Formula; Symmetry; measured; Method; C33 [GPa]; C44 [GPa]; C66 [GPa]
Th3P4-type La3S4; -; -; HSE06; 104; 27.8; 27.8
Ni2SiO4; Fd-3m; C44 106 GPa (single crystal, 293 K, Brillouin spectroscopy); vdW-DF2; 289; 84.2; 84.2
monticellite (CaMgSiO4); Pnma; -; r²SCAN+D4; 236; 65.4; 52.6
Mn2Al3Si3O14H3; P21/m; -; BLYP; 238; 44.4; 81.7
scheelite-type WCaO4; -; C33 128 GPa (single crystal, 293 K), C44 33.5 GPa (tetragonal, single crystal, 298 K), C66 38.7 GPa (tetragonal, single crystal, 298 K); HSEsol; 137; 32.0; 38.5
O'3-NiNaO2; C2/m; -; r²SCANh; 226; 74.8; 94.4
powellite (MoCaO4); -; C33 126.5 GPa (tetragonal, single crystal, 298 K), C44 36.74 GPa (tetragonal, single crystal, 298 K), C66 46.1 GPa (single crystal, 293 K); BLYP; 104; 28.6; 34.1
α-CsCl; Pm-3m; C44 8.17 GPa (single crystal, 286 K); rev-vdW-DF2; 38.0; 10.3; 10.3